Computed values

With r²SCAN, we obtain for tetragonal Co4 Ge3 La2 P1 [#99] a volume of 16.8 Å³ per atom.
With r²SCAN+rVV10, we obtain for trigonal tungsten hexaiodide (WI6) [#162] a volume of 36.4 Å³ per atom.
With r²SCAN, we obtain for CuIn3Ga3Ge2 [P-62m] a volume of 19.9 Å³ per atom.
With r²SCAN, we obtain for BaBON [P21/c] a volume of 14.9 Å³ per atom.
With r²SCAN, we obtain for Ac2Ge2O7 [P1] a volume of 15.3 Å³ per atom.
Calculations on monoclinic Co1 Cr2 Pt8 [#12] with r²SCAN yield a volume of 14.7 Å³ per atom.
With r²SCAN, we obtain for Zr2Cr3Fe [Amm2] a volume of 16.1 Å³ per atom.
Calculations on trigonal Br6 Co1 Li1 Rb2 [#164] with r²SCAN+U+rVV10 yield a volume of 28.8 Å³ per atom.
Calculations on La3BiTe2 [Cmmm] with r²SCAN+rVV10 yield a volume of 34.6 Å³ per atom.
With r²SCAN, we obtain for Zr2GaBi3 [P-4m2] a volume of 24.5 Å³ per atom.
Calculations on Fe2Pd9Cu [P4/mmm] with r²SCAN yield a volume of 14.3 Å³ per atom.
Calculations on Ag3FeF7 [Cm] with r²SCAN+U yield a volume of 13.7 Å³ per atom.
With r²SCAN, we obtain for hexagonal Cu2 Ir3 Sr1 [#191] a volume of 16.8 Å³ per atom.
Calculations on Ir4Ge3Si [Pm] with r²SCAN yield a volume of 15.3 Å³ per atom.
Calculations on triclinic N1 Nb2 O5 Y1 [#1] with r²SCAN yield a volume of 12.2 Å³ per atom.
With r²SCAN+rVV10, we obtain for monoclinic Bi2 Cs3 Pu1 Te6 [#12] a volume of 40.6 Å³ per atom.
Calculations on tetragonal Si1 Te1 Ti1 [#129] with r²SCAN+rVV10 yield a volume of 20.1 Å³ per atom.
With r²SCAN+rVV10, we obtain for trigonal Au2 K1 Te2 Tl1 [#164] a volume of 29.8 Å³ per atom.
Calculations on cubic Ag1 Ca2 Zn6 [#225] with r²SCAN yield a volume of 19.6 Å³ per atom.
With r²SCAN+U+rVV10, we obtain for trigonal Br6 Cs1 Mo1 Na1 [#149] a volume of 38.5 Å³ per atom.
Calculations on rhombohedral Ac3 K3 S8 U1 [#166] with r²SCAN+rVV10 yield a volume of 31.8 Å³ per atom.
With r²SCAN, we obtain for orthorhombic Mg1 Na2 S4 Te1 [#74] a volume of 20.9 Å³ per atom.
With r²SCAN+rVV10, we obtain for TaF5 [C2/c] a volume of 13.4 Å³ per atom. Experimentally, TaF5 (C2/m) has a volume of 14.23 Å³/atom (diffraction).
Calculations on orthorhombic Ga2 Mg3 Zn9 [#71] with r²SCAN yield a volume of 16.3 Å³ per atom.
With r²SCAN, we obtain for orthorhombic Ga5 In7 [#25] a volume of 22.9 Å³ per atom.
With r²SCAN+rVV10, we obtain for orthorhombic Sr1 Te4 Y2 [#62] a volume of 34.1 Å³ per atom.
Calculations on Tl2Ca3Cl8 [C2/m] with r²SCAN+rVV10 yield a volume of 31.6 Å³ per atom.
With r²SCAN, we obtain for tetragonal Ag1 Mg2 Pt1 [#123] a volume of 16.8 Å³ per atom.
With r²SCAN, we obtain for tetragonal Ga1 Ti6 Zn1 [#123] a volume of 16.2 Å³ per atom.
Calculations on monoclinic C6H12N2O4 [#4] with r²SCAN+rVV10 yield a volume of 8.1 Å³ per atom. Experiment gives it a volume of 8.45 Å³/atom (153 K, diffraction).
Calculations on MnAlCm3S7 [P63] with r²SCAN yield a volume of 21.6 Å³ per atom.
With r²SCAN, we obtain for monoclinic Na1 P2 S6 Sm1 [#14] a volume of 22.3 Å³ per atom. Measurements on it find a volume of 21.80 Å³/atom (diffraction).